DFT results

formula; space group; case; theory; remark; result; measured
Sb2Se3 (antimony triselenide); -; two-dimensional crystal, -1% biaxial strain in its plane; MS2; -; computed smallest direct gap 1.012 eV; -
Sb2AlP3; Cm; -; PBEsol; -; "density 5.079 g/cm³; mean distance to the nearest neighbour 2.578 Å; lattice constant a 12.02 Å; lattice constant b 5.401 Å; lattice constant c 3.864 Å; β of the conventional cell 108.6 °"; -
indium lithium selenide (InLiSe); No. 12; at 4 GPa; SCAN; -; density of states within about 0.4 eV of the Fermi level 0.136 states/eV per atom; -
In2ScAlN4; Cm; +2% uniaxial strain along [100]; AM05; -; computed band gap 1.29 eV; -
LuNiBi; F-43m; on the lattice of LuNiSb; PBEsol; -; magnetic moment 0.00 μB/atom; -
MgCoGeO4; No. 74; +1% biaxial strain in the (010) plane; PBEsol; -; magnetic moment 0.00 μB/atom; -
Chevrel-type LuMo6S8; -; +2.4% biaxial strain in the (0001) plane, other dimensions held; LDA; -; "mean distance to the nearest neighbour 2.419 Å; shortest distance from S to its first shell of neighbours 2.394 Å; longest distance from S to its first shell of neighbours 2.619 Å"; -
InBiFe2O6; R3; -; CHGNet 0.3.0 (machine-learned potential); -; "elastic constant C44 40.04 GPa; Poisson's ratio (Hill average) 0.307; longitudinal speed of sound in a polycrystal 4.615 km/s; transverse speed of sound in a polycrystal 2.434 km/s; elastic Debye temperature 351.0 K"; -
Pd-Ni compound Pd2Ni3; No. 166; -; EAM (force field); without LO-TO splitting; highest zone-center phonon 270 cm-1; -
ordered GaP0.5As0.5; No. 156; -; HSE06@PBE; -; computed band gap 1.80 eV; GaP0.5As0.5 (alloy, F-43m): band gap 2.0 eV (300 K)
SnTi2O6; C222; -; rigid-ion Morse (force field); -; "shear modulus (Hill average) 12.92 GPa; Young's modulus (Hill average) 36.86 GPa"; -
wurtzite GaN; P63mc; +0.5% biaxial strain in the (0001) plane; PET-OMAD-S (machine-learned potential); -; "energy relative to the unstrained cell 0.743 meV/atom; mean in-plane stress, positive in tension 2.065 GPa"; -
ordered W0.75Mo0.25O3; No. 47; +1% uniaxial strain along [100], other dimensions held; PBE; -; "energy relative to the unstrained cell 2.398 meV/atom; uniaxial stress, positive in tension 5.604 GPa"; -
ferroelectric LiTaO3; R3c; +2.4% biaxial strain in the (0001) plane, other dimensions held; GLLB-SC; -; electron effective mass 1.25 m_e; -
WPCl; P-6m2; -; PBEsol; -; density of states within about 0.2 eV of the Fermi level 0.672 states/eV per atom; -
VSnSe3S; -; two-dimensional crystal, +1.6% biaxial strain in its plane; RPBE; -; largest spin moment on one atom 0.939 μB; -